## Fe2Ni (Cmme)
PBEsol results
theoretical E_gap: 0.00 eV

## Mg3ZnO4 (I4/mmm), (100) surface, 6.4 Å film
HSE06@PBE results
theoretical E_gap: 3.93 eV

## TiNbCN (C2/m)
r2SCAN results
theoretical E_gap: 0.00 eV

## metacinnabar (mercury(II) sulfide), (110)-oriented surface, 4.2 Å thick film
HSE06 results
theoretical E_gap: 2.11 eV
experimental value: HgS (F-43m): optical gap = 0.54 eV (film, absorption edge from transmission and reflection)

## CuAu-ordered In0.5Ga0.5Sb
LDA results
theoretical E_gap: 0.00 eV
experimental value: In0.5Ga0.5Sb (alloy, F-43m): band gap = 0.43 eV

## hexagonal ordered InSe0.5S0.5 (P-6m2, No. 187)
HSE06@PBE results
theoretical E_gap: 1.20 eV

## Ru (elemental ruthenium), (10-10)-oriented surface, 14.1 Å thick film
LDA results
theoretical E_gap: 0.00 eV
experimental value: bulk Ru (hexagonal, P63/mmc): band gap = 0 eV (a metal, no gap)

## AlBN2 (P3m1)
HSE06@PBE results
theoretical E_gap: 5.50 eV

## orthorhombic TiTaSi4 (titanium tantalum silicide) (F222, No. 22), (110)-oriented surface, 8.3 Å thick film
LDA results
theoretical E_gap: 0.00 eV

## trigonal AgLiI2O6 (P3, No. 143)
HSE06@PBE results
theoretical E_gap: 3.59 eV

## Cs3P2Br9 (P-3m1)
HSE06@PBE results
theoretical E_gap: 2.35 eV

## monoclinic PbSn2O3 (lead tin oxide) (P21/m, No. 11), (010)-oriented surface, 7.9 Å thick film
PBE+D3(BJ) results
theoretical E_gap: 0.98 eV

## monoclinic ZnSiO3 (zinc metasilicate) (C2/m, No. 12), (001)-oriented surface, 11.0 Å thick film
HSE06@PBE results
theoretical E_gap: 4.80 eV

## K4BrCl3 (Pm-3m)
HSE03 results
theoretical E_gap: 6.01 eV

## Cs2Te (Pnma), (010) surface, 8.6 Å film
PBE0@PBE results
theoretical E_gap: 2.82 eV
experimental value: bulk Cs2Te (Pnma): band gap = 3.3 eV

## TiGe2O6 (C2)
MS2 results
theoretical E_gap: 4.55 eV